{"compound": "TiSiC2", "space_group": "P6_3mc", "method": "MS2", "electron effective mass [m_e]": 0.72}
{"compound": "BN", "system": "freestanding sheet", "method": "PBE+D2", "electron affinity [eV]": 1.14}
{"compound": "InAl2As2P", "space_group": "P3m1", "method": "BLYP", "computed band gap [eV]": 1.41}
{"compound": "ScSbSe2Te", "system": "freestanding sheet, two layers, parallel, Te over Sb", "method": "DFT-LDA", "computed band gap [eV]": 0.00}
{"compound": "Na6BiP", "space_group": "P-6m2", "system": "1 + 1 superlattice", "method": "DFT (PBEsol)", "density [g/cm³]": 2.933, "mean distance to the nearest neighbour [Å]": 2.946, "lattice constant a [Å]": 5.181, "lattice constant c [Å]": 9.203, "mean distance from Bi to its 11 nearest neighbours [Å]": 3.260, "mean distance from P to its 11 nearest neighbours [Å]": 3.162}
{"compound": "ordered Al0.5Ga0.5P", "space_group": "P-4m2", "system": "1 + 1 superlattice", "method": "LAK", "volume [Å³/atom]": 20.9}
{"compound": "TaNbTiCN2", "space_group": "Pm", "system": "1 + 1 superlattice", "method": "DFT (PBEsol)", "volume [Å³/atom]": 11.1}
{"compound": "ScInB2N4", "space_group": "P3m1", "system": "2 + 2 superlattice", "method": "DFT (PBEsol)", "hole mass (harmonic mean over directions) [m_e]": 0.784}
{"compound": "ordered GaTe0.5Se0.5", "system": "freestanding sheet, two layers, turned 180°, Te over a hollow", "method": "DFT-LDA", "remark": "doubtful", "electron affinity [eV]": 4.69}
{"compound": "SnGe3", "space_group": "Pmn21", "method": "DFT (PBEsol)", "formation energy [eV/atom]": 0.04}
{"compound": "InBAl2Sb2AsP", "space_group": "Pm", "system": "2 + 2 superlattice", "method": "DFT (PBEsol)", "density [g/cm³]": 4.665, "mean distance to the nearest neighbour [Å]": 2.356, "lattice constant a [Å]": 5.769, "lattice constant b [Å]": 3.992, "lattice constant c [Å]": 16.35, "β of the conventional cell [°]": 90.01}
{"compound": "ordered MoS0.5Se1.5", "space_group": "P3m1", "method": "GW (G0W0@PBE)", "computed band gap [eV]": 1.06}
{"compound": "Sc2AlGaN4", "space_group": "P3m1", "system": "3 + 3 superlattice", "method": "PET-OMAD-S (machine-learned potential)", "volume [Å³/atom]": 12.5}
{"compound": "Cu2OS", "space_group": "P-4m2", "method": "DFT (PBEsol)", "volume [Å³/atom]": 13.6}
{"compound": "InTe", "system": "freestanding sheet, two layers, parallel, Te over a hollow", "method": "r2SCAN meta-GGA", "remark": "doubtful: it includes the strain energy of another functional's geometry", "binding energy of the two layers [J/m²]": 0.016}
{"compound": "Sn2SiGeC4", "space_group": "P3m1", "system": "3 + 3 superlattice", "method": "DFT (PBE)", "hole mass (harmonic mean over directions) [m_e]": 0.433}
{"compound": "PdNiSeTe", "space_group": "P3m1", "method": "PBE+D2", "remark": "doubtful: it includes the strain energy of another functional's geometry", "formation energy [eV/atom]": -0.19}
{"compound": "ordered Hf0.5Ti0.5O2", "space_group": "P2/c", "system": "2 + 2 superlattice", "method": "DFT (PBE)", "volume [Å³/atom]": 12.9}
{"compound": "M'-YTaO4", "space_group": "P2/c", "method": "DFT (PBEsol)", "volume [Å³/atom]": 12.1, "observed": "volume = 12.25 Å³/atom (diffraction)"}
{"compound": "Mo2TeSSe2", "space_group": "R3m", "system": "1 + 1 superlattice", "method": "optB88-vdW", "bulk modulus [GPa]": 47}
{"compound": "ordered Zr0.5Ti0.5Si", "space_group": "Pmn2_1", "method": "DFT (PBE)", "formation energy [eV/atom]": -0.84}
{"compound": "PtCd2Zn", "space_group": "Pmm2", "method": "r2SCAN meta-GGA", "formation energy [eV/atom]": -0.21}
{"compound": "SnPbGeSi", "space_group": "P-4m2", "system": "2 + 2 superlattice", "method": "SCAN", "computed band gap [eV]": 0.00}
{"compound": "FePtNi2", "space_group": "P2/m", "method": "RPBE", "remark": "doubtful: it includes the strain energy of another functional's geometry", "formation energy [eV/atom]": -0.12}